SbF3 (Ama2): theory against experiment

Formation energy. Calculations give -2.413 eV/atom with vdW-DF3-opt2, -2.319 eV/atom with PBE+D3, -2.429 eV/atom with SCAN, -2.24 eV/atom with MS2, -2.392 eV/atom with PBE0, -2.453 eV/atom with BEEF-vdW, -2.488 eV/atom with r²SCAN+D3, -2.381 eV/atom with HSE06, -2.482 eV/atom with r2SCAN, -2.311 eV/atom with PBEsol, -2.59 eV/atom with LAK, -2.32 eV/atom with PBE, -2.5 eV/atom with LDA and -2.451 eV/atom with optB88-vdW. In the lab it is -915.5 kJ/mol, or -2.372 eV/atom (formation enthalpy, orthorhombic, 298 K).

Volume. Calculations give 18.33 Å³/atom with PBE, 16.43 Å³/atom with vdW-DF-cx, 16.01 Å³/atom with OFR2, 17.04 Å³/atom with revPBE+D3, 15.09 Å³/atom with PET-OMAD-S+D3(BJ) (machine-learned potential), 17.82 Å³/atom with PBE0, 16.26 Å³/atom with PBEsol, 14.28 Å³/atom with LDA, 17.6 Å³/atom with PET-OMat (a learned potential that was trained on PBE), at its own relaxed structure and not DFT's, 17.86 Å³/atom with HSE06, 22.76 Å³/atom with revPBE, 22.78 Å³/atom with RPBE, 19.51 Å³/atom with BLYP and 16.41 Å³/atom with r2SCAN. Measurements give 16.76 Å³/atom (diffraction).

Density. Calculations give 4.52 g/cm³ with r2SCAN, 4.67 g/cm³ with r²SCAN+D3, 4.47 g/cm³ with PBE+D3, 4.64 g/cm³ with optB86b-vdW, 4.499 g/cm³ with HSE06+D3, 4.66 g/cm³ with r²SCAN+D4, 4.78 g/cm³ with r²SCAN+rVV10 and 4.57 g/cm³ with rev-vdW-DF2. In the lab it is 4.38 g/cm³ and 4.379 g/cm³ (orthorhombic, 294 K).

Cohesive energy. Calculations give 3.78 eV/atom with r2SCAN, 3.87 eV/atom with r²SCAN+rVV10, 3.74 eV/atom with diffusion Monte Carlo on cohesion (with LDA's fixed nodes), 3.8 eV/atom with diffusion Monte Carlo, on the r²SCAN+rVV10 structure, 3.58 eV/atom with RPA, on the r²SCAN+rVV10 structure and 3.75 eV/atom with AFQMC, on the r²SCAN+rVV10 structure. Experiment gives 352 kcal/mol, or 3.82 eV per atom (298 K) and 3.66 eV per atom (heats of formation).

Band gap. Calculations give 6.86 eV with r²SCAN0, 4.76 eV with revPBE, 5.82 eV with HSE06, 6.84 eV with GW (G₀W₀@PBEsol), 4.36 eV with LDA (VWN), 4.34 eV with LDA, 6.50 eV with PBE0, 4.65 eV with MS1, 4.51 eV with rev-vdW-DF2, 5.63 eV with HSE06+D3, 4.40 eV with PBEsol, 7.10 eV with GW (G₀W₀@r²SCAN), 4.46 eV with PBE and 4.42 eV with PBEsol+D3(BJ). Experiment gives 4.3 eV (optical gap, UV-vis-NIR absorption edge).